Relaxed structures from a DFT study of Pd on As's site in As2Te3 (C2/m)

They can include metastable forms and reference structures, such as a clean host or a free molecule. Learned potentials proposed many of the starting structures, and made any amorphous part.

A periodic cell (20 As and 30 Te atoms), relaxed in DD-RSH-CAM:
50
Lattice="-0.8559 0 9.9521 7.3066 -10.0542 0.0239 7.3066 10.0542 0.0239" pbc="T T T"
Te 5.36 -6.058 0.294
Te 5.348 -2.022 0.269
Te 5.341 2.019 0.32
Te 12.655 -0.02 0.361
Te 5.365 6.027 0.354
As 10.146 -4.025 1.398
As 2.846 -2.04 1.385
As 10.12 -0.052 1.371
As 2.84 2.039 1.403
As 10.166 3.965 1.425
Te 7.429 -4.048 2.615
Te 7.445 0.015 2.658
Te 7.509 -8.103 2.79
Te 7.542 4.043 2.824
Te 7.591 8.02 2.889
Te 3.774 -4.065 3.326
Te 3.766 0.022 3.343
Te 3.601 4.052 3.35
Te 10.865 -2.024 3.383
Te 10.963 1.958 3.364
As 8.371 -2.032 4.122
As 8.422 -6.024 4.177
As 8.5 1.982 4.219
As 1.337 -0.024 4.3
As 8.663 6.001 4.333
As 5.16 -6.045 5.695
As 5.107 -2.014 5.668
As 5.181 1.993 5.718
As 12.625 -0.015 5.794
As 5.324 6.033 5.778
Te 2.652 -2.013 6.549
Te 10.143 -4.01 6.572
Te 10.141 -0.038 6.566
Te 2.716 2.057 6.569
Te 10.002 3.976 6.58
Te 6.16 -4.021 7.141
Te 6.232 -8.023 7.227
Te 6.177 -0.01 7.168
Te 6.251 3.988 7.232
Te 6.299 8.037 7.292
As 3.536 -4.065 8.545
As 3.562 4.048 8.532
As 10.887 -2.037 8.553
As 3.521 0.026 8.567
As 10.857 1.947 8.557
Te 8.352 -6.031 9.602
Te 8.354 -2.024 9.553
Te 1.02 -0.005 9.646
Te 8.343 1.989 9.61
Te 8.337 6.013 9.671

A periodic cell (19 As, 1 Pd and 30 Te atoms, atomic moments summing to 0.7 μB), relaxed in r2SCAN+rVV10:
50
Lattice="-0.8559 0 9.9521 7.3066 -10.0542 0.0239 7.3066 10.0542 0.0239" pbc="T T T"
Te 5.314 -1.894 0.184
Te 5.359 -6.018 0.362
Te 5.459 2.025 0.372
Te 5.425 6.074 0.419
Te 12.722 -0.012 0.482
As 10.175 -3.946 1.408
As 2.863 -1.967 1.42
As 10.077 3.934 1.409
As 10.194 -0.016 1.454
As 2.945 2.091 1.454
Te 7.372 -0.008 2.597
Te 7.404 -4.032 2.656
Te 7.436 4.03 2.737
Te 7.536 -8.022 2.805
Te 7.556 8.048 2.948
Te 3.806 -4.069 3.43
Te 3.758 0.029 3.39
Te 10.852 1.976 3.429
Te 3.692 4.083 3.421
Te 10.823 -2.008 3.5
As 8.295 -1.995 4.144
As 8.326 1.987 4.153
As 8.521 -6.033 4.279
As 1.288 0.048 4.301
As 8.703 6.173 4.482
As 4.98 -2.16 5.399
As 5.164 2.091 5.607
As 5.244 -6.076 5.75
As 5.427 6.04 5.838
As 12.763 0 5.877
Te 2.573 -2.046 6.49
Te 10.239 -4.005 6.632
Te 10.269 -0.017 6.617
Te 2.752 1.96 6.704
Te 10.076 3.926 6.652
Te 6.181 -3.967 7.061
Te 5.826 -0.017 7.114
Te 6.325 3.955 7.235
Te 6.335 -7.999 7.337
Te 6.402 8.043 7.385
Pd 3.562 0.035 8.446
As 3.547 -4.122 8.569
As 10.951 -1.992 8.596
As 10.94 1.968 8.61
As 3.673 4.102 8.627
Te 8.425 -6.009 9.637
Te 8.41 -2.011 9.565
Te 8.391 1.943 9.604
Te 1.194 0.013 9.676
Te 8.341 6.016 9.67
